Be1 Hg2 Te4 Zn1 (space group R3m, No. 160) by HSE06 => computed energy band gap 0.8 eV
Ag2 As1 S3 (space group Imm2, No. 44), (100) in-plane biaxial strain of -4.5% by PET-OMat-S (machine-learned potential) => volume 22 Å³ per atom
Cd2 O4 Ti1 (space group C2/m, No. 12) by r2SCAN (remark: without LO-TO splitting) => maximum zone-center phonon frequency (no LO-TO splitting) 692 cm^-1
Hf1 S2 (space group P2₁/c, No. 14) by PBEsol (remark: without LO-TO splitting) => maximum zone-center phonon frequency (no LO-TO splitting) 401 cm^-1 [experimental value: Hf1 S2 (P-3m1): highest zone-centre phonon 338 cm⁻¹ (Raman at room temperature)]